Computed values

Q: What does PET-OMat-S+D3(BJ) (machine-learned potential) give for monoclinic ScOF in P21/c (-1% biaxial strain in the (001) plane)?
A: The mean atomic volume is 11.4 Å^3/atom.
Experiment gives unstrained ScOF (P21/c) a volume of 11.46 Å³/atom (diffraction).

Task: estimate the HLE17 result for SrNiCuAu intermetallic in Pm, monoclinic ((100) biaxial strain, ε = +1%).
Answer: calculated bandgap 0.00 eV

Q: What does DFT-r2SCAN give for YbPt5 intermetallic in P6/mmm, hexagonal?
A: The mean atomic volume is 17.9 Å^3/atom.

Q: What does DFT-PBEsol give for Pd6AgAl2 in Fmmm?
A: The average DOS within approximately ±0.2 eV of the Fermi level is 0.354 states/eV per atom.

Q: What does HISS give for Hf3MnPd12 intermetallic in P4/mmm, tetragonal?
A: The calculated bandgap is 0.00 eV.

Q: What does HLE16 give for ordered Mg0.5Zn0.5SnO2 in Pmm2, orthorhombic?
A: The me* is 0.55 m₀.

Task: estimate the DFT-PBEsol result for Ac2SeTeH2 in P-3m1, trigonal (in the Ac2SeTeF2 lattice).
Answer: GH 37.71 GPa, aggregate Young's modulus Y (VRH) 91.22 GPa, elastic stiffness constant C11 106.3 GPa, elastic stiffness constant C12 28.00 GPa and elastic stiffness constant C13 28.38 GPa

Task: estimate the r2SCAN+D3(BJ) result for alpha-oxygen (O) (at p = 1.5 GPa).
Answer: me* 1.83 m₀

Task: estimate the HSE03 result for InBNP in C2/m, monoclinic.
Answer: calculated lowest direct band-gap energy E_dir 2.034 eV and hole effective mass (harmonic mean over directions) 0.423 m₀

Q: What does LAK give for TiWO5 (titanium tungsten oxide) in Amm2, orthorhombic?
A: The average DOS within approximately ±0.2 eV of the Fermi level is 0.077 states/eV per atom.

Q: What does r2SCAN+rVV10 give for Pb3ZrTiRuO9 in Amm2, orthorhombic?
A: The average DOS within approximately ±0.4 eV of the Fermi level is 0.121 states/eV per atom, the DOS spin polarization near EF is -91.97 % and the maximum local spin moment is 1.213 μB.

Q: What does vdW-DF2 give for VSn2PtTe8 (vanadium tin platinum telluride) in P3m1, trigonal?
A: The average DOS within approximately ±0.4 eV of the Fermi level is 0.645 states/eV per atom, the DOS spin polarization near EF is 31.46 % and the maximum local spin moment is 1.731 μB.

Task: estimate the DFT-r2SCAN result for ordered Mg0.5Cd0.5CoNiIn in P-4m2, tetragonal (at p = 6 GPa).
Answer: average DOS within approximately ±0.2 eV of the Fermi level 0.487 states/eV per atom, DOS spin polarization near EF -22.98 % and maximum local spin moment 1.442 μB

Q: What does r2SCAN+SOC give for ScTiNi2 intermetallic in P4/mmm, tetragonal?
A: The calculated bandgap is 0.00 eV.

Q: What does BEEF-vdW give for Zr3O (zirconium oxide) in P6322, hexagonal ((11-20) biaxial strain, ε = -1.5%)?
A: The average DOS within approximately ±0.2 eV of the Fermi level is 0.662 states/eV per atom, the strain energy per atom is 5.590 meV/atom and the average in-plane normal stress (+ tensile, − compressive) is -3.424 GPa.

Task: estimate the GW (G0W0 from HSE06) result for La4Ti3O12 (lanthanum titanium oxide) in R-3, rhombohedral ((0001) biaxial strain, ε = +1.6%).
Answer: calculated bandgap 4.82 eV
Measurements on unstrained La4Ti3O12 (R-3) find a band gap of 3.95 eV (powder, diffuse reflectance onset).

Q: What does DFT-HSE06 give for YAgCuPb in F-43m?
A: The average DOS within approximately ±0.2 eV of the Fermi level is 0.261 states/eV per atom and the average band velocity magnitude at EF is 10.26 10⁵ m/s.

Q: What does WC give for Fe6AlSi in P-6m2?
A: The average DOS within approximately ±0.2 eV of the Fermi level is 0.800 states/eV per atom, the DOS spin polarization near EF is -18.87 % and the maximum local spin moment is 2.088 μB.

Q: What does AM05 give for TcCuF6 in R-3 (+1.5% biaxial strain in the (0001) plane) (remark: doubtful: the average over energy may be far from the value at the Fermi level itself, and can even change the other way)?
A: The average DOS within approximately ±0.2 eV of the Fermi level is 1.527 states/eV per atom.

Q: What does HSE12s give for Nb11Mo intermetallic in Cmmm, orthorhombic?
A: The mean atomic volume is 17.6 Å^3/atom.

Q: What does MACE-MPA-0 (machine-learned potential) give for Ta6PtAl2 intermetallic in P-62m, hexagonal?
A: The elastic stiffness constant C44 is 74.49 GPa, the Hill-averaged Poisson ratio is 0.377, the longitudinal wave speed cL in a polycrystal is 4.524 km s⁻¹, the transverse wave speed cT in a polycrystalline solid is 2.012 km s⁻¹ and the Debye characteristic temperature from elastic data is 260.8 K.

Q: What does DFT (LDA) give for alpha-GeSe in Pnma?
A: The hole effective mass (harmonic mean over directions) is 1.407 m₀.

Task: estimate the MACE-MPA-0+D3(BJ) (machine-learned potential) result for MgSn3O4 (magnesium tin oxide) in P4mm, tetragonal.
Answer: ΔHf -1.72 eV/atom

Q: What does DFT-HSE06 give for MnIrCoPb in F-43m?
A: The mean atomic volume is 16.0 Å^3/atom.

Q: What does PET-OMAD-S (machine-learned potential) give for Hf4AlC3 (hafnium aluminum carbide) in P63/mmc, hexagonal?
A: The lowest zone-center optical phonon frequency (negative if imaginary) is 33.50 cm⁻¹.

Q: What does DFT-r2SCAN give for Y7LuC3N in R3m (at 4.5 GPa)?
A: The lattice parameter along the a axis is 7.034 Å, the c lattice constant is 17.63 Å, the ρ_calc is 5.589 g/cc, the average nearest-neighbor distance ⟨dNN⟩ is 2.415 Å, the minimum first-shell coordination distance d_min of C is 2.388 Å and the longest C–neighbour distance in the first coordination sphere is 2.455 Å.

Q: What does HSE03 give for ordered Ta0.8Nb0.2Se2 in Cm, monoclinic?
A: The average DOS within approximately ±0.4 eV of the Fermi level is 0.496 states/eV per atom.

Task: estimate the MACE-MPA-0+D3(BJ) (machine-learned potential) result for ordered Mg0.5Hg0.5PbAs2 in I-4, tetragonal ((001) biaxial strain, ε = -0.5%).
Answer: mean atomic volume 29.1 Å^3/atom

Task: estimate the SOGGA result for IrRe3 intermetallic in Pm-3m, cubic.
Answer: longitudinal wave speed cL in a polycrystal 5.763 km s⁻¹, transverse wave speed cT in a polycrystalline solid 3.252 km s⁻¹ and Debye characteristic temperature from elastic data 444.1 K

Task: estimate the DFT-r2SCAN result for Na2NiS2 (sodium nickel sulfide) in Ibam, orthorhombic (remark: not the ground state; doubtful).
Answer: ΔHf -0.93 eV/atom

Q: What does WC give for Pt2NiAl3 intermetallic in P-4m2, tetragonal (at p = 16 GPa)?
A: The mean atomic volume is 15.2 Å^3/atom.

Q: What does MACE-MPA-0 (machine-learned potential) give for MnAl12 intermetallic in Im-3, cubic ((001) biaxial strain, ε = -1.5%)?
A: The mean atomic volume is 15.5 Å^3/atom.